PBEsol predicts that Ni4 Ru1 (I4/m) (remark: without LO-TO splitting) has a top zone-centre optical mode of 271 cm-1.
r²SCAN gives Al1 In1 O3 (C2/m) an electron band mass of 0.31 m_0.
PBEsol gives a substitutional zinc impurity at the indium site in In1 Mg1 Sc2 (P4/mmm) (1 in 8) a density of electronic states g(E) within roughly 0.4 eV on either side of the Fermi level of 0.885 states/eV per atom.
PBEsol gives Mn1 Pd10 (C2/m) a mean atomic volume of 14.5 Å^3/atom.
HSE06 gives a neutral O vacancy (site 3 of 3) in Hf3VO8 (C2/m) (36-atom cell, from the pure elements) (remark: doubtful: it includes the strain energy of another functional's geometry) an energy of formation of 3.77 eV.
LDA predicts that a substitutional arsenic impurity at the silicon site in Pd1 Si1 Zr1 (Pnma) (1 in 8) (remark: doubtful: it includes the strain energy of another functional's geometry) has a substitution energy of 0.03 eV.
r²SCAN predicts that a Ga2 Pd1 Y2(010) slab (C2/m) (6.4 Å film) has a density of electronic states g(E) within roughly 0.2 eV on either side of the Fermi level of 0.853 states/eV per atom.
r²SCAN+D3(BJ) gives Zn substituting for Ga in In3GaAl4P8 (P3m1) (1 in 4) a substitution energy of 0.98 eV.
r²SCAN+SOC gives Ga1 Ni6 W1 (P4/mmm) a density of electronic states g(E) within roughly 0.4 eV on either side of the Fermi level of 0.691 states/eV per atom.
PBEsol predicts that the (110) surface of Li4UO5 (I4/m) (4.7 Å film) has an E_surf of 0.58 J m-2.
HSE06 predicts that a substitutional tin impurity at the phosphorus site (site 1 of 4) in ordered GaP₀.₅As₀.₅ (Pm) (1 in 8) has a computed widest band gap in the vicinity of the Fermi level of 0.652 eV and a computed E_LUMO − E_HOMO of 0.000 eV. In experiments on undoped GaP0.5As0.5 (alloy, F-43m), the band gap is 2.05 eV.
r²SCAN gives a substitutional tin impurity at the gallium site in Be2 Cu1 Ga1 S4 (I4̄2m) (1 in 4) a substitution energy of 2.58 eV.
HSE06 predicts that the (110) surface of V2Cr2GaSe8 (Imm2) (15.1 Å film) has a computed bandgap energy of 1.17 eV.
r²SCAN predicts that a neutral Ge vacancy in CaGeO3 (R-3) (40-atom cell) has a largest atomic spin magnetic moment of 0.575 μB.
HSE06 gives a Pd2 Sn2 Y1(100) slab (P4/nmm) (8.8 Å film) a vacuum work function of 4.34 eV.
HSEsol gives a thin film exposing the (110) face of Co2 Si1 Zn1 (about 11 Å thick (on the ordered crystal's own axes), with Fe for the outermost Co) a density of electronic states g(E) within roughly 0.2 eV on either side of the Fermi level of 0.274 states/eV per atom, a spin polarization near the Fermi level of 10.39 % and a largest atomic spin magnetic moment of 2.688 μB.
HSE06 gives a Co1 Si1 Zr1(100) slab (P4/nmm) (9.3 Å film) a density of electronic states g(E) within roughly 0.2 eV on either side of the Fermi level of 0.394 states/eV per atom.
rev-vdW-DF2 gives As2 Ga3 In3 N4 (Cm) a density of electronic states g(E) within roughly 0.4 eV on either side of the Fermi level of 0.086 states/eV per atom.
r²SCAN gives a thin film exposing the (110) face of Hf5 Rh4 Ru1 (about 9 Å thick, with Ni for the outermost Rh) a vacuum work function of 3.89 eV.
BEEF-vdW predicts that Ge2 Nb5 Ti1 (Amm2) (remark: doubtful: it includes the strain energy of another functional's geometry) has an E_mix (ref. Ti₃Ge and Nb₃Ge, both Cmcm) of 23.58 meV atom⁻¹.
PET-OMat-S (machine-learned potential) predicts that a substitutional hafnium impurity at the scandium site in Fe4 Ga1 Sc1 (F4̄3m) (1 in 4) has a substitution energy of -0.21 eV.
PBEsol predicts that an Ir1 Te6 V2(010) slab (C2/m) (5.9 Å film) has a density of electronic states g(E) within roughly 0.2 eV on either side of the Fermi level of 0.639 states/eV per atom and a largest atomic spin magnetic moment of 0.000 μB.
MACE-MPA-0 (machine-learned potential) predicts that Rh3 Ta1 (P6₃/mmc) has a mean atomic volume of 14.8 Å^3/atom. Measurements on Rh3 Ta1 (Pm-3m) find a volume of 14.38 Å³/atom (diffraction).
HSE06 gives ordered AlP₀.₅Sb₀.₅ (I4̄2d) a mean atomic volume of 24.5 Å^3/atom.
r²SCAN gives Ru5 Sc4 W1 (P4/mmm) a computed bandgap energy of 0.00 eV.
r²SCAN predicts that a substitutional germanium impurity at the silicon site in Co1 Ir1 Si1 Ti1 (F4̄3m) (1 in 8) (remark: not the ground state) has a total magnetization of the cell of 16 μB and a largest atomic spin magnetic moment of 1.660 μB.
LDA predicts that C1 N4 Nb3 Ti2 (P6̄m2) has a density of electronic states g(E) within roughly 0.4 eV on either side of the Fermi level of 0.497 states/eV per atom.
r²SCAN+SOC predicts that a substitutional germanium impurity at the silicon site in Rh1 Si2 Ti2 (P4/mbm) (1 in 12) (remark: doubtful: it includes the strain energy of another functional's geometry) has a substitution energy of 0.56 eV.
r²SCAN predicts that a neutral Au vacancy in PdAu2Zn2 (R-3m) (35-atom cell, from the pure elements) has an energy of formation of 0.65 eV.
HSEsol gives an In1 O4 Ru1(001) slab (P2/c) (10.4 Å film) (remark: not the ground state) an electron affinity of 5.17 eV.
revTPSS gives an Ir1 Si1 Te1(100) slab (P2₁/c) (11.5 Å film) a valence band maximum below the vacuum level of 5.05 eV.
r²SCAN gives Cs2VOF5 (I4mm) an E_f of -3.09 eV/atom.